DFT results

CHGNet 0.3.0+D3(BJ) (machine-learned potential) run on ordered Hf₀.₅Zr₀.₅S₂ [P2₁/m, monoclinic] finished: V/N = 19.7 Å³/atom
DFT-PBEsol run on beta-SbO₂ finished: V/N = 12.8 Å³/atom; vs measured: volume 12.66 Å³/atom (diffraction)
PET-OMat-S+D3(BJ) (machine-learned potential) run on Cd₂PI [R3m, rhombohedral], biaxial ε_∥ = +1.5%, (0001) plane finished: V/N = 31.9 Å³/atom
DFT-PBEsol run on Pb₂FeNbO₆ [P4/mmm, tetragonal], biaxial ε_∥ = +0.8%, (001) plane (remark: doubtful) finished: V/N = 12.5 Å³/atom
DFT-PBE run on Pb₂ZrSnO₆ [I4/m, tetragonal], 8 GPa finished: V/N = 13.7 Å³/atom
DFT-PBEsol run on SrBi₂O₆ [P3̄1m, trigonal] finished: V/N = 16.0 Å³/atom; vs measured: volume 15.77 Å³/atom (diffraction)
Stillinger-Weber (force field) run on wurtzite ZnTe [P6₃mc, hexagonal], 6 GPa finished: V/N = 26.0 Å³/atom; vs measured: ZnTe (P63mc) at ambient pressure: volume 27.59 Å³/atom (diffraction)
DFT (LDA) run on MgCdZn₂O₄ [C2, monoclinic], ordered variant in C2 finished: V/N = 13.1 Å³/atom
SevenNet-l3i5 (machine-learned potential) run on α-CuInSe₂, 1 GPa finished: V/N = 25.0 Å³/atom; vs measured: CuInSe2 (I-42d) at ambient pressure: volume 24.24 Å³/atom (diffraction)
rVV10 run on Sn₄SSe₄Te₃ [Pm, monoclinic] finished: V/N = 30.4 Å³/atom
PET-OMAD-S (machine-learned potential) run on YLuSi₂O₇ [C2, monoclinic] finished: V/N = 12.8 Å³/atom
DFT-PBEsol run on TaVO₅ [P2/m, monoclinic], biaxial ε_∥ = +3%, (001) plane finished: V/N = 16.4 Å³/atom; vs measured: unstrained TaVO5 (Pnma): volume 16.19 Å³/atom (diffraction)